{"compound": "trigonal ordered Si0.5Ge0.5", "space_group": "P3m1, #156", "system": "point defect B_Si (next to 3 Ge and 1 Si), 1 in every 12 substituted", "method": "DFT-PBE", "lattice parameter a [angstrom]": 3.909, "unit-cell edge length c [angstrom]": 9.618, "average distance from the dopant site to its 4 nearest neighbors [angstrom]": 2.139, "change in average atomic volume [%]": -3.564}
{"compound": "Lu", "space_group": "P63/mmc", "system": "(11-20) surface, 5.2 Å film", "method": "WC", "workfunction [eV]": 2.36, "experiment": "Lu (hcp, P63/mmc): work function = 3.3 eV"}
{"compound": "cotunnite-type PbF2", "method": "DFT-r2SCAN", "computed direct band gap [eV]": 5.002, "experiment": "PbF2 (Fm-3m): band gap = 5.84 eV (298 K, reflectance)"}
{"compound": "hexagonal IrMnGe2", "space_group": "P6/mmm, #191", "method": "DFT-r2SCAN", "remark": "doubtful: it includes the strain energy of another functional's geometry", "formation energy [eV atom⁻¹]": -0.03}